Simulation summary

At the DFT-r2SCAN level, BaRh2As2 in C2/c shows a mean Bader charge on barium atoms of 1.34 e, a mean Bader charge on rhodium atoms of -0.41 e and a mean Bader charge on arsenic atoms of -0.26 e. According to DFT-r2SCAN, Ni5Ga3 in Cmmm has a density of states at the Fermi energy of 0.48 per eV per atom. According to DFT-r2SCAN, AuAs2 in Pnnm has a CIE L* of 80, a CIELAB a* of -2, a b* (CIELAB color) of -1 and a C* (CIELAB color) of 2. When AgSCN (C2/c) is measured, the band gap is 3.4 eV (powder, nanostructure, diffuse reflectance). At the DFT-HSE06 level, monoclinic silver rhodanide shows a calculated energy gap of 3.46 eV. According to DFT-HSE06, MgFeCrO4 in P4122 has a calculated lowest direct bandgap of 3.15 eV. At the DFT-r2SCAN level, SrMgIn2Ga in I-4m2 shows an unscreened intraband plasma energy of 4.34 eV, a smallest principal value of unscreened ħω_p of 3.00 eV, a lowest plasmon energy ħω_pl of 11.41 eV, a LSPR quality factor −ε′/ε″ (λ = 633 nm) of 0.07, a solar absorptance at zero transmittance of 40 % and a daylight transmittance of a 10 nm film of 18 %. According to r2SCAN+rVV10, KSrScBr6 in P-31c has a VB1–VB2 splitting of 0.00 eV. According to DFT-r2SCAN, Ba2MgAg4Ga3 in P-4m2 has a magnitude of the Mg quadrupole coupling constant of 4.33 MHz and a Mg NQR frequency ν_NQR (highest line) of 1.30 MHz. At the DFT-r2SCAN level, Y2AgGa3 in P3m1 shows a 4p-projected electron count per Ga site in the occupied bands of 2.3 and an occupied Ga 4p band center relative to the Fermi level of -2.69 eV. At the r2SCAN+rVV10 level, Ba2PdPtBi4 in Amm2 (remark: metallic, and in good metals electrons carry most of the heat) shows a Pugh's ratio B/G of 2.81, a longitudinal sound velocity of 2.95 km/s, a v_t of 1.45 km/s, a mean sound velocity v_m of 1.63 km/s, a Debye temp. of 155 K and a κ_L,min of 0.33 W/(m K). At the DFT-HSE06 level, CaAl2Sn2 in P-3m1 shows a calculated energy gap of 0.00 eV. At the r2SCAN+rVV10 shifted to the HSE06 gap level, Pb2Ti3O8 in C2/m shows a refractive index n (λ → ∞) of 2.32, an ε_∞ of 5.40, a real part of the complex refractive index at 589 nm of 2.43, a Δn (long-wavelength limit) of 0.069, a Δn at 589 nm of 0.077 and a constringence of 16. According to DFT-r2SCAN, Mg3Cu4Ge4 in Immm has a position of the reflectivity dip of 490 nm and a dip reflectance of 46 %. At the DFT-r2SCAN level, Pt6ZnAl in P4/mmm shows a 5d-projected electron count per Pt site in the occupied bands of 9.0, an occupied Pt 5d band center relative to the Fermi level of -3.48 eV, a 3d-projected electron count per Zn site in the occupied bands of 10, an occupied Zn 3d band center relative to the Fermi level of -7.07 eV, a 3p-projected electron count per Al site in the occupied bands of 2.1 and an occupied Al 3p band center relative to the Fermi level of -5.05 eV. According to DFT-r2SCAN, Li2LaTa2O7 in I4/mmm has an elastic modulus c11 of 327 GPa, an elastic modulus c12 of 89.9 GPa, an elastic modulus c13 of 68.4 GPa, an elastic modulus c33 of 101 GPa, an elastic modulus c44 of 75.3 GPa and an elastic modulus c66 of 67.1 GPa. At the DFT-r2SCAN level, Ag5SF2 in Cm shows an imaginary part of the dielectric constant due to interband transitions at 3 eV of 6.8 and an imaginary part of the dielectric constant due to interband transitions at 5 eV of 3.8.